Computed values

Compound & Symmetry & System & Method & Remark & Highest phonon wavenumber at q = 0 (without LO–TO splitting) [cm-1] & experiment \\
\hline
Cu-In-Bi compound CuInBi & P63mc & in the AuInBi lattice & PET-OMat-S (machine-learned potential) & without LO-TO splitting & 121 & - \\
BrCl2NbO & C2/m & - & rVV10 & without LO-TO splitting & 386 & - \\
MAX-phase AlNTi2 & - & ε = +2% along [1-100], all other strain components zero & r2SCAN & without LO-TO splitting & 595 & - \\
AsBa3H3Mg3N2 & R3 & - & HSE06 & without LO-TO splitting & 1187 & - \\
titanium dioxide & I4/mmm & - & MACE-MPA-0 (machine-learned potential) & without LO-TO splitting & 1005 & TiO2 (rutile, P42/mnm): highest zone-centre phonon = 826 cm⁻¹ (Raman) \\
Ag4SnSb & P4/mmm & - & PET-OMat-S (machine-learned potential) & without LO-TO splitting & 138 & - \\
indium aluminum selenide (InAl3Se4) & P63mc & - & rVV10 & without LO-TO splitting & 434 & - \\
Al4As2PSb & Pmm2 & - & r2SCAN & without LO-TO splitting & 418 & - \\